Simulation summary

Q: What does LAK give for the (110) surface plane of thortveitite-type Cd$_{2}$As$_{2}$O$_{7}$ (C2/m, No. 12) (16.4 Å thick)?
A: The ionization potential is 7.64 eV.

Task: estimate the GGA-PBEsol result for a free-standing 2D crystal of α-GeS (2L).
Answer: ionization potential 4.94 eV
Experiment gives GeS (orthorhombic (GeS-type, Pnma)) an ionisation energy of 5.7 eV (photoemission).

Task: estimate the SevenNet-0+D3(BJ) (machine-learned potential) result for GaInO$_{3}$ (R$\bar{3}$, No. 148).
Answer: maximum phonon frequency at Γ (simulation cell) 624.8 cm-1

Q: What does GGA-PBE give for the (110) surface of chalcopyrite CuInSe2 (I-42d) (4.1 Å film)?
A: The ionization potential is 5.27 eV.
When CuInSe2 (I-42d) is measured, the ionisation energy is 5.65 eV (single crystal, (011) face, photoelectron spectroscopy).

Q: What does vdW-DF-C09 give for a thin film exposing the (100) face of LaGaAl (approximately 13 Å thick, indexed in the ordered unit cell, with Zn on the outermost Al sites)?
A: The work function is 2.81 eV.

Q: What does rev-vdW-DF2 give for a free-standing 2D crystal of α-PtO$_{2}$ (P$\bar{3}$m1, No. 164) (4L)?
A: The hole conductivity effective mass (directional harmonic mean) is 1.910 m0.

Task: estimate the GGA-PBEsol result for the (010) surface plane of MoFeAl$_{6}$ (C2/m, No. 12) (9.1 Å thick) (remark: doubtful).
Answer: density of states within about 0.2 eV of the Fermi energy 0.646 states/eV per atom

Q: What does SevenNet-l3i5+D3(BJ) (machine-learned potential) give for ordered Ga$_{0.5}$Al$_{0.5}$P (R3m, No. 160)?
A: The heat of formation is -0.50 eV/atom.

Q: What does MACE-MPA-0 (machine-learned potential) give for MgCu (P4mm, No. 99)?
A: The average volume per atom is 16.1 Å³/atom.

Task: estimate the LAK result for a substitutional Ni impurity at the Mn site in H$_{2}$MnO$_{2}$ (C2/m, No. 12) (1-in-6 replacement).
Answer: net spin magnetic moment per cell 3 Bohr magnetons and highest spin moment of any atom 4.553 Bohr magnetons

Task: estimate the GGA-PBEsol result for the (10$\bar{1}$1) surface plane of Pt$_{3}$Pd$_{2}$ (R$\bar{3}$m, No. 166) (9.5 Å thick).
Answer: surface formation energy 2.12 J/m2

Q: What does GGA-PBE give for LuAlO$_{3}$ (I4/mcm, No. 140)?
A: The heat of formation is -3.19 eV/atom.

Q: What does GGA-PBEsol give for a thin film exposing the (11$\bar{2}$0) face of AlCu (ca. 10 Å thick, outermost aluminum exchanged for tin)?
A: The work function is 4.35 eV.

Q: What does optB88-vdW give for a free-standing 2D crystal of HfSn$_{2}$Se$_{6}$ (C2/m, No. 12) (2L)?
A: The electron affinity (EA) is 5.80 eV.

Task: estimate the HSE result for the (001) surface of rock-salt PbTe (Fm-3m) (12.9 Å film).
Answer: ionization potential 4.84 eV
Experiment gives PbTe (Fm-3m) an ionisation energy of 5 eV (sum of gap and electron affinity).

Q: What does r²SCAN give for YCu (Pm-3m)?
A: The density of states within about 0.4 eV of the Fermi energy is 0.622 states/eV per atom.